Calculated properties

PET-OMat-S (machine-learned potential) predicts that Al3AsPSb [C2221] has a volume of 25 Å³ per atom. rigid-ion Morse (force field) predicts that akimotoite (MgSiO3) [R-3] has a volume of 9 Å³ per atom. Experimentally, it has a volume of 8.75 Å³/atom (diffraction).